Computed values

Si2SnGe (P31m), -2% biaxial strain in the (0001) plane / GGA-PBEsol / unit-cell parameter a 6.889 Å / unit-cell parameter c 6.751 Å / crystallographic density D<sub>x</sub> 4.444 g/cm3 / average nearest-neighbour interatomic distance 2.407 Å / shortest Ge nearest-neighbour distance 2.348 Å / longest Ge–X distance (X = first-shell neighbor) 2.639 Å
CoCu (R-3m) / LDA / magnetic moment 0.77 μB per atom
monoclinic La<sub>2</sub>GeSiO<sub>7</sub> (Cm, monoclinic) / GGA-PBE / compression modulus 105 GPa
monoclinic Pt<sub>4</sub>Pd<sub>3</sub>NiSi<sub>8</sub> (Pm, monoclinic), (001) biaxial strain, ε = +1% / r²SCAN / unit-cell parameter a 6.055 Å / unit cell dimension b 3.554 Å / unit-cell parameter c 10.99 Å / crystallographic density D<sub>x</sub> 9.715 g/cm3 / average nearest-neighbour interatomic distance 2.407 Å / shortest Ni nearest-neighbour distance 2.348 Å
AuCu2I3 (P3m1) / GGA-PBEsol / directionally averaged hole effective mass (harmonic mean) 0.301 m_0
tetragonal Cs<sub>2</sub>BaSnI<sub>6</sub> (P4/m, tetragonal) / PET-OMat-S (machine-learned potential) / formation energy per atom -1.44 eV atom⁻¹
ideal β-cristobalite silica, at a pressure of 1.5 GPa / MS2 / calculated lowest direct band-gap energy E<sub>dir</sub> 5.804 eV [measured: SiO2 (P42/mnm) at ambient pressure: optical gap 8.75 eV (single crystal, 290 K, optical absorption threshold)]
zinc-blende aluminum antimonide, uniaxial strain ∥ [110]: +1.6% / PBE+D3(BJ) / average volume per atom 29.4 A^3/atom [measured: unstrained AlSb (F-43m): volume 28.86 Å³/atom (diffraction)]
tetragonal NaZn<sub>2</sub>Al<sub>2</sub> (I4/mmm, tetragonal) / LDA / formation energy per atom 0.08 eV atom⁻¹
BaAgAs (P63/mmc) / PBE+D3(BJ) / average volume per atom 27.2 A^3/atom [measured: volume 27.32 Å³/atom (diffraction)]
trigonal Pt<sub>4</sub>FeAl<sub>3</sub> (P3m1, trigonal) / MACE-MPA-0 (machine-learned potential) / compression modulus 168 GPa
trigonal AgCuAl<sub>2</sub> (P-3m1, trigonal) / EAM (force field) (remark: without LO-TO splitting) / maximum zone-center phonon frequency (no LO-TO splitting) 250 cm^-1
tetragonal Cu<sub>2</sub>PbTiO<sub>4</sub> (I-4m2, tetragonal), at a pressure of 5 GPa / GGA-PBE / ΔV/V -3.987 %
tetragonal TaNbN (P4/nmm, tetragonal) / SCAN (remark: doubtful: it includes the strain energy of another functional's geometry) / formation energy per atom -0.76 eV atom⁻¹
orthorhombic ZrSnS<sub>4</sub> (Cmmm, orthorhombic) / r²SCAN (remark: doubtful: it includes the strain energy of another functional's geometry) / formation energy per atom -1.02 eV atom⁻¹
rhombohedral Pb<sub>4</sub>SnSe<sub>5</sub> (R-3m, rhombohedral), (0001) biaxial strain, ε = -1% / GGA-PBEsol / ε<sub>zz</sub> (z normal to the (0001) plane) 1.076 %
trigonal GeBi<sub>3</sub>SbTe<sub>7</sub> (P3m1, trigonal) / vdW-DF2 / directionally averaged hole effective mass (harmonic mean) 0.086 m_0
rhombohedral NaLiTa<sub>2</sub>O<sub>6</sub> (R3, rhombohedral) / GGA-PBE / compression modulus 107 GPa
tetragonal tantalum nitride (TaN) (I4<sub>1</sub>md, tetragonal), (110) biaxial strain, ε = -1.5% / r²SCAN / unit-cell parameter a 2.891 Å / unit-cell parameter c 10.09 Å / crystallographic density D<sub>x</sub> 15.36 g/cm3 / average nearest-neighbour interatomic distance 2.182 Å / shortest Ta nearest-neighbour distance 2.182 Å / longest Ta–X distance (X = first-shell neighbor) 2.229 Å [measured: unstrained TaN (phase not stated): density 13.7 g/cm³ (bulk)]
orthorhombic zirconium monosilicide (ZrSi) (Cmcm, orthorhombic) / GGA-PBE / average volume per atom 20.7 A^3/atom [measured: volume 17.49 Å³/atom (diffraction)]
trigonal GeSi<sub>9</sub>C<sub>2</sub> (P3m1, trigonal), (0001) biaxial strain, ε = +0.75% / GGA-PBE / ε<sub>zz</sub> (z normal to the (0001) plane) -0.288 %
orthorhombic TlAlPAs (Pmm2, orthorhombic) / GGA-PBE / calculated band gap 0.16 eV
trigonal RuCo (P3m1, trigonal), uniaxial strain ∥ [0001]: +1.6% / GGA-PBEsol / average volume per atom 12.0 A^3/atom
tetragonal strontium stannate, at a pressure of 2.5 GPa / PET-OMat-S (machine-learned potential) / average volume per atom 13.5 A^3/atom [measured: SrSnO3 (Pnma) at ambient pressure: volume 13.13 Å³/atom (diffraction)]